First-principles data

Within r²SCAN, InGe3N3 (space group R-3) is found to have a volume per atom of 19.0 Å3/atom. LaSc3InN5 (space group P4mm) was studied in r²SCAN, where its volume per atom equals 14.7 Å3/atom. Sc3Ir3B (space group P2/c) (no spin) was studied in r²SCAN, where its volume per atom equals 15.7 Å3/atom. CoWO3(SeO4) (space group P21) was studied in r²SCAN+U+rVV10, where its volume per atom equals 12.9 Å3/atom. K2Ba2Fe3Ru5As4P4 (space group P1) was studied in r²SCAN, where its volume per atom equals 20.7 Å3/atom. CrNi2Ir (space group I-4m2) was studied in r²SCAN, where its volume per atom equals 11.9 Å3/atom. Within r²SCAN+rVV10, Gd2SnO5 (space group P21/c) is found to have a volume per atom of 12.7 Å3/atom. Within r²SCAN+rVV10, MgZrSnO4 (space group Pnma) is found to have a volume per atom of 12.9 Å3/atom. Ca3RuCu2 (space group Pmmm) was studied in r²SCAN, where its volume per atom equals 24.3 Å3/atom. Within r²SCAN+rVV10, Sc3MgPtP5 (space group P3m1) is found to have a volume per atom of 18.2 Å3/atom. Within r²SCAN+rVV10, V3Al (space group Cmcm) is found to have a volume per atom of 13.7 Å3/atom. TaNb3Be4B4 (space group P42cm) was studied in r²SCAN, where its volume per atom equals 10.0 Å3/atom. RhNbF8 (space group C2/m) was studied in r²SCAN+rVV10, where its volume per atom equals 12.3 Å3/atom. LaMg2MnGaP4 (space group P21/m) was studied in r²SCAN+rVV10, where its volume per atom equals 18.5 Å3/atom. Within GGA-PBEsol, Sc5Ni2Sb (space group I4/mcm) is found to have a volume per atom of 19.2 Å3/atom. InGaO2 (space group R-3m) was studied in r²SCAN, where its volume per atom equals 12.5 Å3/atom. Within r²SCAN+rVV10, RuSe2 (space group P21/m) is found to have a volume per atom of 20.1 Å3/atom. When RuSe2 (Pa-3) is measured, the volume is 17.41 Å³/atom (diffraction). Zr2WN4 (space group Cmmm) was studied in r²SCAN, where its volume per atom equals 12.7 Å3/atom. Within r²SCAN, MgBO2F (space group I-42m) is found to have a volume per atom of 8.6 Å3/atom. Within r²SCAN+rVV10, NbMn2 (space group I4/mmm) is found to have a volume per atom of 15.3 Å3/atom. Within r²SCAN, MgTaN2 (space group I41/amd) is found to have a volume per atom of 10.2 Å3/atom. Within r²SCAN, Li2MgTi3Sb2Te3 (space group P63mc) is found to have a volume per atom of 23.3 Å3/atom. BaMgAsF (space group P63mc) was studied in r²SCAN+rVV10, where its volume per atom equals 24.3 Å3/atom. Within r²SCAN, GaMo3O6 (space group R-3) is found to have a volume per atom of 12.3 Å3/atom. Within r²SCAN, CsAu (space group P63/mmc) is found to have a volume per atom of 59.9 Å3/atom. In the lab, CsAu (Pm-3m) shows a volume of 38.60 Å³/atom (293 K, diffraction). Within r²SCAN, InRhVO6 (space group P-1) is found to have a volume per atom of 12.0 Å3/atom. Cs2AuSn (space group I-4c2) was studied in r²SCAN, where its volume per atom equals 42.8 Å3/atom. Within r²SCAN+rVV10, Cr2Mo2Te5 (space group P-1) is found to have a volume per atom of 24.8 Å3/atom. AgTaSb2Te6 (space group P-3) was studied in r²SCAN+rVV10, where its volume per atom equals 29.8 Å3/atom. Ti4Si (space group P4/nmm) was studied in r²SCAN, where its volume per atom equals 16.8 Å3/atom. Within r²SCAN, SrMn3HfN5 (space group P4/nmm) is found to have a volume per atom of 12.3 Å3/atom. Within r²SCAN, Hf2VRu3 (space group P-3m1) is found to have a volume per atom of 15.8 Å3/atom.